Ra2MnCl6 (R-3) by r²SCAN → site magnetic moment (max.) 4.40 μ_B, saturation magnetization 0.00 T, energy change from FM to the most stable non-FM ordering -2 meV per magnetic atom
half-Heusler MnCuSb by r²SCAN → site magnetic moment (max.) 4.20 μ_B, saturation magnetization 0.00 T, absolute value of the spin polarization at E_F 0.0 %, energy change from FM to the most stable non-FM ordering -47 meV per magnetic atom [measured: ordered moment = 3.4 μB (for Mn, 10 K, time-of-flight neutron powder diffraction refinement)]
NaCuMn2O6 (Cm) by r²SCAN+rVV10 (remark: the magnetic order is undecided) → site magnetic moment (max.) 2.53 μ_B, saturation magnetization 0.40 T, energy change from FM to the most stable non-FM ordering -80 meV per magnetic atom
W2Fe5Al3 (I4/m) by r²SCAN → site magnetic moment (max.) 0.89 μ_B, saturation magnetization 0.00 T, absolute value of the spin polarization at E_F 0.0 %
LiNi6CoO8 (Fm-3m) by r²SCAN+U → site magnetic moment (max.) 1.65 μ_B, saturation magnetization 0.00 T, energy change from FM to the most stable non-FM ordering -115.8 meV per magnetic atom
BiCmBr6 (R3) by r²SCAN+rVV10 (remark: the magnetic order is undecided) → site magnetic moment (max.) 6.75 μ_B, saturation magnetization 0.29 T, energy change from FM to the most stable non-FM ordering 0.0 meV per magnetic atom
CoV3O6 (P1) by r²SCAN+U → site magnetic moment (max.) 2.52 μ_B, saturation magnetization 0.23 T, energy change from FM to the most stable non-FM ordering -29 meV per magnetic atom
Ba2NiF6 (I4/mmm) by r²SCAN → site magnetic moment (max.) 1.67 μ_B, saturation magnetization 0.00 T, energy change from FM to the most stable non-FM ordering -77 meV per magnetic atom [measured: ordered moment = 1.9 μB (tetragonal, for Ni, 4.2 K)]
Mn3Fe2F12 (R-3c) by r²SCAN+U → site magnetic moment (max.) 4.06 μ_B, saturation magnetization 0.18 T, energy change from FM to the most stable non-FM ordering -89 meV per magnetic atom
BaSrTaMoO6 (P63/mmc) by r²SCAN → site magnetic moment (max.) 1.20 μ_B, saturation magnetization 0.00 T, energy change from FM to the most stable non-FM ordering -89 meV per magnetic atom
Mg2Co2O(OH)7 (Pm) by r²SCAN (remark: the magnetic order is undecided) → site magnetic moment (max.) 2.58 μ_B, saturation magnetization 0.24 T, energy change from FM to the most stable non-FM ordering 0.0 meV per magnetic atom
Cs2MgPuO6 (I4/mmm) by r²SCAN → site magnetic moment (max.) 0.88 μ_B, saturation magnetization 0.00 T, absolute value of the spin polarization at E_F 0.0 %
Ni3Bi (P63/mmc) by r²SCAN → site magnetic moment (max.) 0.45 μ_B, saturation magnetization 0.27 T, absolute value of the spin polarization at E_F 46 %, energy change from FM to the most stable non-FM ordering 5 meV per magnetic atom
GdNbN2S (Cmcm) by PBE → site magnetic moment (max.) 6.81 μ_B, saturation magnetization 0.00 T, absolute value of the spin polarization at E_F 0.0 %, energy change from FM to the most stable non-FM ordering -2 meV per magnetic atom
AgMoCl6 (C2) by r²SCAN+U+rVV10 → site magnetic moment (max.) 1.38 μ_B, saturation magnetization 0.06 T, energy change from FM to the most stable non-FM ordering 9 meV per magnetic atom
CrSeCl (I41md) by r²SCAN → site magnetic moment (max.) 2.96 μ_B, saturation magnetization 0.53 T, energy change from FM to the most stable non-FM ordering 17 meV per magnetic atom